Computed values

| Crystal | Symmetry | System | Method | Remark | Result | measured |
|---|---|---|---|---|---|---|
| LaNiGe2Si | I4mm | - | MS0 | doubtful: it includes the strain energy of another functional's geometry | E_f -0.61 eV/atom | - |
| Pb3MgSnTe5 | R3m | - | PET-OMAD-S (machine-learned potential) | - | compression modulus 41 GPa | - |
| Si₅GeSn₄ | R3m, #160 | at a pressure of 4 GPa | rev-vdW-DF2 | - | D(E) averaged from about 0.2 eV below to about 0.2 eV above EF 0.028 states/eV per atom | - |
| Pb₂HgSnTe₄ (lead mercury tin telluride) | P4mm, #99 | - | HSE06 | - | volume per atom 32.3 Å³ per atom | - |
| CaNbNO₂ | P4mm, #99 | - | LDA | - | calculated band gap Eg 1.82 eV | CaNbNO2 (alloy, Pnma): band gap 2.0 eV |
| 1T-hafnium diselenide | - | +1.6% [11̄00] uniaxial strain | r²SCAN+D3(BJ) | without LO-TO splitting | highest-frequency Γ mode without LO–TO splitting 218 cm-1 | - |
| intermetallic MgMnSn | P4/nmm, #129 | - | HSE06 | - | net magnetization 0.00 μB/atom | - |
| chalcopyrite cadmium silicon arsenide | - | - | r2SCAN | - | volume per atom 24.0 Å³ per atom | - |